When hexagonal Ta₄Nb₃ (space group P6/mmm, #191) is calculated with OFR2, the volume is 18.2 Å³ per atom.

We ran PBEsol on a neutral Cu vacancy in Cu4Hf3Sn4 (space group I-42m) (33-atom cell) and found that its computed gap between filled and empty levels is 0.000 eV.

When cubic antiperovskite Ca3GeO (space group Pm-3m) is calculated with HISS, the computed widest gap near the Fermi level is 0.747 eV and the computed gap between filled and empty levels is 0.747 eV. Measurements on Ca3GeO (Imma) find an optical gap of 0.8 eV (from a Tauc plot for a direct gap, at room temperature, by diffuse reflectance, on a pressed powder).

When monoclinic AcHO₂ (100) (space group P2₁/m, #11) (4.3 Å slab) is calculated with TASK, the ionization potential is 4.44 eV.

We ran rVV10 on monoclinic NbPtS₄ (space group P2/m, #10) (remark: doubtful: the cell and its end members may not have kept one structure) and found that its energy of mixing from PtS2 and NbS2 in the P-3m1 structure is 125.4 meV/atom.

We ran HSE06 on the neutral point defect V_P (site 3 of 6) in monoclinic Ga₇AlP₈ (space group Pm, #6) (32-atom supercell, referenced to the pure elements) (remark: doubtful: it includes the strain energy of another functional's geometry) and found that its defect formation energy is 4.04 eV.

When a neutral Cd-on-Zn antisite in Mg3Cd3Zn2O8 (space group C2/m) (32-atom cell) is calculated with HISS, the computed widest gap near the Fermi level is 3.559 eV and the computed gap between filled and empty levels is 3.559 eV.

When trigonal Sr₂NiCu₃Si₂ (space group P3m1, #156) is calculated with PBEsol, the bulk modulus is 74 GPa.

We ran r2SCAN on La2YLu3O9 (space group P3m1) and found that its energy of formation is -3.71 eV per atom.

We ran PBEsol on a neutral Ta vacancy (site 3 of 5) in Ta5VC3 (space group P3m1) (36-atom cell) and found that its density of states within about 0.4 eV of the Fermi level is 0.482 states/eV per atom.

We ran LDA on hexagonal Pd₅Zn (space group P-62m, #189) (remark: doubtful: it includes the strain energy of another functional's geometry) and found that its energy of formation is -0.19 eV per atom.

When triclinic Y₈GaAl₂ (space group P-1, #2) is calculated with HSE06, the density of states within about 0.4 eV of the Fermi level is 0.772 states/eV per atom.